Calculated properties

CaTiP2O6 (space group P312) was studied in r2SCAN+U, where its largest atomic moment equals 1.38 μB, its magnetisation equals 0.00 T and its lead of parallel spins over the best other order equals -3 meV per magnetic atom. Within r2SCANh, trigonal WAl2O6 (space group P-31m, no. 162) is found to have a volume of 9.2 Å³/atom. triclinic FeBi2O5 (space group P1, no. 1) was studied in r2SCAN+U+rVV10, where its theoretical least direct gap equals 1.55 eV. Within r2SCAN+U+rVV10, triclinic TiN2O6 (space group P1, no. 1) is found to have a volume of 13.4 Å³/atom. Within DFT-r2SCAN, tetragonal InRuCa3P4 (space group P-4m2, no. 115) is found to have a net magnetic moment of 0.00 μB/atom. Within DFT-r2SCAN, monoclinic Cr3AlFe5Ni3O15N (space group Cm, no. 8) is found to have a formation energy of -1.84 eV/atom. monoclinic ZrScSrN3 (space group P21/m, no. 11) was studied in DFT-r2SCAN, where its theoretical least direct gap equals 0.35 eV. CsCl-type hafnium(III) nitride was studied in DFT-r2SCAN, where its theoretical band gap equals 0.00 eV. Experiment gives HfN (Fm-3m) a band gap of 0 eV (a metal, no gap). Within r2SCAN+rVV10, monoclinic SbNS2F6 (space group C2/m, no. 12) is found to have a formation energy of -1.66 eV/atom. monoclinic GaPtSbS6 (space group P21/m, no. 11) (non-spin-polarized) was studied in r2SCAN+rVV10, where its volume equals 20.6 Å³/atom. Within DFT-r2SCAN, orthorhombic VSr3Sb3 (space group Cmce, no. 64) is found to have a volume of 35.6 Å³/atom. Within DFT-r2SCAN, tetragonal V2BaNaO5 (space group P4/mmm, no. 123) is found to have a theoretical band gap of 0.00 eV. tetragonal FeGeSi (space group P4/nmm, no. 129) was studied in DFT-r2SCAN, where its largest atomic moment equals 1.08 μB, its magnetisation equals 0.00 T, its size of the spin polarisation at Fermi level equals 0.00 % and its lead of parallel spins over the best other order equals -28 meV per magnetic atom. Within r2SCAN+U, triclinic Nb2TiO5 (space group P-1, no. 2) is found to have a volume of 12.0 Å³/atom. Within DFT-r2SCAN, orthorhombic Ni5Hf2N (space group Cmcm, no. 63) is found to have a volume of 12.1 Å³/atom. Within DFT-r2SCAN, ZrCoPd2 (space group P4/mmm) is found to have a formation energy of -0.56 eV/atom. Within r2SCAN+U+rVV10, monoclinic HfNiLa2O6 (space group P21/c, no. 14) is found to have a largest atomic moment of 1.71 μB, a magnetisation of 0.00 T and a lead of parallel spins over the best other order of -3.6 meV per magnetic atom. tetragonal Ga2BaGeTe5 (space group I-4, no. 82) was studied in DFT-r2SCAN, where its density equals 4.67 g/cm³, its energy above competing phases equals 125 meV/atom and its cohesive energy equals 3.18 eV/atom. orthorhombic NpBN (space group Cmcm, no. 63) (non-spin-polarized) was studied in DFT-r2SCAN, where its bulk modulus equals 230 GPa. Within DFT-r2SCAN, NbMn3Ir5 (space group R3) is found to have a bulk modulus of 231 GPa. orthorhombic MnAcN2 (space group Cmce, no. 64) was studied in DFT-r2SCAN, where its density equals 8.54 g/cm³, its energy above competing phases equals 35 meV/atom, its cohesive energy equals 5.09 eV/atom and its states at Fermi level equals 0.06 per eV per atom. Within DFT-r2SCAN, orthorhombic PbTl5Si3 (space group Cmce, no. 64) is found to have a net magnetic moment of 0.00 μB/atom. tetragonal CoMn3 (space group P4/mmm, no. 123) was studied in DFT-r2SCAN, where its largest atomic moment equals 3.57 μB, its magnetisation equals 1.06 T, its size of the spin polarisation at Fermi level equals 6 % and its lead of parallel spins over the best other order equals -226 meV per magnetic atom. Within DFT-r2SCAN, tetragonal Al2Rh2FeSc (space group P4/mmm, no. 123) is found to have a formation energy of -0.78 eV/atom.